At the HSEsol level, SrCa₂P₂ (P6₃/mmc) shows a calculated minimum direct energy gap of 2.06 eV, a density ρ of 2.69 g/cm³ and an energy above the lowest-energy combination of other phases of 62 meV atom⁻¹.
At the r²SCAN level, Mg₂NbNi₃Sb₃ (Imm2) shows a density ρ of 6.98 g/cm³, an energy above the lowest-energy combination of other phases of -96 meV atom⁻¹ and a cohesive energy E_c of 3.99 eV/atom.
At the HSE06 level, HgCdTe2 (R3m) shows a B (HSE06) of 40 GPa, a shear modulus (HSE06) of 16 GPa and an E (HSE06) of 43 GPa.
At the r²SCAN level, V2Si2O7 (C2/m) shows a density ρ of 3.78 g/cm³ and a cohesive energy E_c of 6.30 eV/atom.
At the PBE level, UMgRu₂ (Fm3̄m) shows a ΔH_f of -0.18 eV/atom.
At the HSE06 level, NaLiPb₂F₆ (R3) shows a calculated energy gap of 5.78 eV.
According to a relaxation time of 10 fs in r2SCAN with spin-orbit coupling, TlCuSb₂Te₄ (Cmc2₁) (temperature: 300, doping: 20) has a doping-optimized n-type power factor at room temperature for a 10 fs scattering time of 4.6 μW/(cm K²) and a maximum p-type power factor at room temperature (τ = 10 fs) of 9.7 μW/(cm K²).
At the r2SCAN+U level, MgV₂O₄ (I4₁/a) (element: Li) shows an average Li insertion potential of 1.52 V.
At the r2SCAN+D4 level, Nb2I5Cl (Pmmn) (no spin) shows a calculated energy gap of 0.00 eV.
At the r2SCAN+rVV10 level, YInTe₂ (R3m) shows a density ρ of 5.66 g/cm³, an energy above the lowest-energy combination of other phases of 42 meV atom⁻¹ and a cohesive energy E_c of 4.12 eV/atom.
At the r²SCAN level, Rb₂AgF₆ (I4/mmm) shows a Li storage capacity down to 1.5 V of 273 mAh/g and a volume expansion on discharge to 1.5 V vs. Li metal of 7 %.
At the r²SCAN level, KAgO (I4/mmm) shows an average volume per atom of 22.0 Å3/atom. As measured, KAgO (I4/mmm) has a volume of 22.40 Å³/atom (diffraction).
According to r²SCAN, CaCuN (P4₂/mmc) has a density ρ of 4.30 g/cm³, an energy above the lowest-energy combination of other phases of -65 meV atom⁻¹ and a cohesive energy E_c of 4.25 eV/atom.
According to r²SCAN, Na₄MgNi₃O₈ (R3̄m) has a density ρ of 4.47 g/cm³, an energy above the lowest-energy combination of other phases of -8 meV atom⁻¹, a cohesive energy E_c of 4.27 eV/atom and a DOS at E_F of 0.23 per eV per atom.
At the r²SCAN level, Be₂(PO₄)F (P2₁) shows a calculated energy gap of 7.37 eV.
At the r²SCAN level, Eu₂YTaO₆ (R3̄) shows a calculated minimum direct energy gap of 0.44 eV.
According to r²SCAN, Ba₂LaBiO₆ (Fm3̄m) has an average volume per atom of 17.3 Å3/atom.
At the PBE level, Li2HgB2 (P-6m2) shows a calculated energy gap of 0.00 eV.
At the HSE06 level, MgS₂O₇ (magnesium disulfate) (P1) shows a net magnetization of 0.00 μB/atom.
At the r²SCAN level, Ba₆O₅(OH)₂ (P1) shows an incompressibility of 65 GPa.
According to PBE+U, BeFe₂O₄ (beryllium ferrite) (Fd3̄m) has a ΔH_f of -1.87 eV/atom.
According to r2SCAN+U+rVV10, Rb3Mn2F9 (C2) (remark: the magnetic order is undecided) has a largest local moment of 3.22 μ_B, a μ_0M_s of 0.42 T and an energy of the lowest non-ferromagnetic order relative to the ferromagnetic state of 0.0 meV per magnetic atom.
According to r²SCAN, TmMg₃ (Fm3̄m) has an average volume per atom of 23.8 Å3/atom.
At the a learned potential, which relaxed it where DFT didn't level, VBO₄ (P3̄m1) shows a volume after relaxation with a machine-learning potential only of 14.21 Å3/atom, a ΔE_f (MLIP-only relaxation) of -2.386 eV/atom and an energy relative to competing phases after MLIP-only relaxation of 91 meV atom⁻¹.
According to r²SCAN, RhTl (P6₃/mmc) (non-spin-polarized) has an incompressibility of 112 GPa.
According to r²SCAN, KAsO₂ (potassium metaarsenite) (Pbcm) has an average volume per atom of 18.0 Å3/atom. As measured, it has a volume of 18.03 Å³/atom (diffraction).
At the r2SCAN+rVV10 level, K₆BiH₂Br (Fm3̄m) shows an average volume per atom of 30.5 Å3/atom.
At the r²SCAN level, LuCmO₃ (Cm) shows a calculated energy gap of 3.25 eV.
According to r²SCAN, Sr₂GdSbO₆ (P2₁/c) has an average volume per atom of 14.3 Å3/atom.
According to r²SCAN, Fe9Ge3O16 (C2) has an average volume per atom of 10.5 Å3/atom.
At the r²SCAN level, YMnAl (P6̄2m) shows a calculated energy gap of 0.00 eV.
According to PBE, CsAuTe (Pmma) has an average volume per atom of 43.0 Å3/atom. As measured, CsAuTe (Pmma) has a volume of 39.55 Å³/atom (diffraction).